r2SCAN run on gray antimony (Sb), +1.12% [11̄00]/[0001] shear strain (remark: without LO-TO splitting) finished: ω_max(Γ) = 158 cm-1 [experiment: Sb (R-3m): highest zone-centre phonon = 150 cm⁻¹ (at room temperature, by Raman spectroscopy, on crystalline antimony of 99.999% purity)]
GW (G0W0@r2SCAN) run on rhombohedral ZrS₂ (R3̄m), under biaxial strain of -0.5% in the (0001) plane finished: calculated lowest direct bandgap = 2.595 eV
r2SCAN run on orthorhombic Sr₂Y₂CuAgSe₆ (Amm2) finished: average volume per atom = 25.2 Å³/atom
PBEsol run on orthorhombic Zr₄PbGe (Imma) finished: enthalpy of formation = -0.47 eV per atom
r2SCAN run on K3RbMgAs2 (R3m) (remark: doubtful) finished: static dielectric constant ε_0 = 8.7
HSE06+D3(BJ) run on monoclinic NaNbOCl₄ (C2) (remark: doubtful) finished: hole effective mass (harmonic mean over directions) = 2.901 mₑ
SOGGA run on Ba2CoAuN (P4/mmm), at 1.5 GPa finished: average volume per atom = 21.7 Å³/atom
PBEsol run on Ga2SbSe (R-3m) finished: D(E) averaged from about 0.2 eV below to about 0.2 eV above E_F = 0.365 states/eV per atom, Fermi velocity averaged over the Fermi surface = 9.979 10⁵ m/s
PBEsol run on Al5P2As2Sb (Imm2) (remark: without LO-TO splitting) finished: ω_max(Γ) = 420 cm-1
optB88-vdW run on tetragonal NbSiBi (P4/nmm) (remark: without LO-TO splitting) finished: ω_max(Γ) = 346 cm-1
PBEsol run on half-Heusler NbRuSb (F4̄3m), under biaxial strain of -3.6% in the (001) plane finished: average volume per atom = 18.5 Å³/atom
PBEsol run on trigonal Nb₅VCN₅ (P3m1) finished: elastic stiffness constant C33 = 816.4 GPa, elastic stiffness constant C44 = 199.4 GPa, Hill-averaged Poisson ratio = 0.238, polycrystalline P-wave velocity = 8.709 km s⁻¹, transverse acoustic velocity v_T in polycrystalline form = 5.106 km s⁻¹, Debye temperature from elastic constants = 772.2 K
PET-OMat-S (machine-learned potential) run on Co2Zn2Ge (P-3m1) (remark: without LO-TO splitting) finished: ω_max(Γ) = 275 cm-1
r2SCAN run on BaCa3MgTe5 (Cm) finished: average volume per atom = 33.5 Å³/atom
PET-OMat-S (machine-learned potential) run on tetragonal YZrTi₂P₂ (I4mm) (remark: without LO-TO splitting) finished: ω_max(Γ) = 327 cm-1
PBEsol run on tetragonal AuBGeO₄ (I4̄) finished: lowest optical phonon frequency at Γ (imaginary shown as negative) = 34.18 cm-1